Computed values

crystal; symmetry; case; theory; remark; result; measured
YZr3Al8; R3m; neutral Zr vacancy (next to 12 Al, 3 Y and 1 Zr), periodic cell with 36 atoms; SG4; -; electronic DOS in a window of about ±0.4 eV centered on the Fermi energy 0.355 states/eV per atom; -
Sc2In3GaN6; Cm; -; r²SCAN+rVV10; -; "theoretical largest gap near EF 1.560 eV; theoretical energy gap between occupied and unoccupied states 1.560 eV"; -
Ba3YNb2O9; P-3m1; neutral Nb interstitial, 30-atom cell, from the pure elements; r2SCAN meta-GGA; -; E_f 6.2 eV; -
HfMnAu4; P4/mmm; Sc incorporated on the Hf sublattice, 1 out of 4; DFT (PBEsol); -; ΔE_sub -0.8 eV; -
Ru2ZnAl3(101) slab; P4/mmm; film thickness 8.7 Å; HISS+SOC; -; electronic DOS in a window of about ±0.2 eV centered on the Fermi energy 0.278 states/eV per atom; -
In3P2As; I-4m2; -; HSE06 hybrid DFT; -; theoretical Eg 1.0 eV; -
ordered ZnTe0.25Se0.75; I4mm; -; rVV10; -; "reciprocal of the direction-averaged inverse hole effective mass 0.293 m₀; isotropic shear modulus μ (Hill approximation) 15.52 GPa; VRH-averaged elastic modulus E 38.82 GPa; highest Γ-point phonon frequency of the simulation cell 225.0 1/cm; enthalpy of mixing ΔH_mix from the P4/nmm end members ZnTe and ZnSe 5.227 meV per atom; Poisson's ratio (Voigt–Reuss–Hill average) 0.251"; -
RbLiCrO4; P6_3; N incorporated on the O sublattice (5-fold site), 1 out of 24; DFT (PBEsol); -; "total magnetization of the cell 1 μ_B; max. atomic spin moment ms 0.464 μ_B"; -
alpha-titanium trichloride; -; -; r²SCAN+rVV10; doubtful: the run may have ended in a false, metastable or unconverged electronic or spin state; "electronic DOS in a window of about ±0.2 eV centered on the Fermi energy 0.687 states/eV per atom; spin polarisation of the electronic states near the Fermi level 100 %"; -
Mg3Cd2Zn3Se8; Pm; P substituting for Se (site 7 of 8), 1 in 16; DFT (PBEsol); doubtful: the moment doesn't fit the electron count, so bands are partly filled on this k-mesh; "total magnetization of the cell 0.555 μ_B; max. atomic spin moment ms 0.211 μ_B"; -
La2CuSn6; Amm2; (010) surface, 8.9 Å film; HSE06 hybrid DFT; -; electronic DOS in a window of about ±0.2 eV centered on the Fermi energy 0.383 states/eV per atom; -
Cu3Sn; P6_3/mmc; Pb incorporated on the Cu sublattice, 1 out of 18; r2SCAN meta-GGA; doubtful; ΔE_sub 2.2 eV; -
CaMg3Cu3; P63/m; (0001) surface, 10.6 Å film; HSE06 hybrid DFT; -; electronic DOS in a window of about ±0.2 eV centered on the Fermi energy 0.376 states/eV per atom; -
Pt2Sn3; P6_3/mmc; Ag incorporated on the Pt sublattice, dopant: Ag, 8.33%; HSE06 hybrid DFT; -; electronic DOS in a window of about ±0.4 eV centered on the Fermi energy 0.254 states/eV per atom; -
SrTiN2; P4/nmm; -; HSE12+SOC; -; theoretical Eg 2.4 eV; band gap 1.63 eV (polycrystal, optical absorption edge)
CsEuS2(11-20) slab; R-3m; film thickness 8.3 Å; r2SCAN meta-GGA; -; surface energy γ 0.5 J m⁻²; -